Experimentally, TiO2 (I41/amd) has a band gap of 3.4 eV. evGW0@r2SCAN gives anatase TiO2 [I41/amd] a theoretical widest gap near the Fermi level of 4.154 eV and a theoretical gap between filled and empty levels of 4.154 eV. DD-r2SCANH gives Na₂LaSbTe₄ [P2/m, #10] a theoretical widest gap near the Fermi level of 1.483 eV and a theoretical gap between filled and empty levels of 1.483 eV. HISS gives Cd₂Hg₈S₅Se₅ [Cm, #8] a theoretical widest gap near the Fermi level of 0.761 eV and a theoretical gap between filled and empty levels of 0.761 eV. HSE06 hybrid DFT gives a neutral Tl-on-Cr antisite in BaTl2Cr2O8 [R-3m] (26-atom cell) a theoretical widest gap near the Fermi level of 0.938 eV and a theoretical gap between filled and empty levels of 0.122 eV.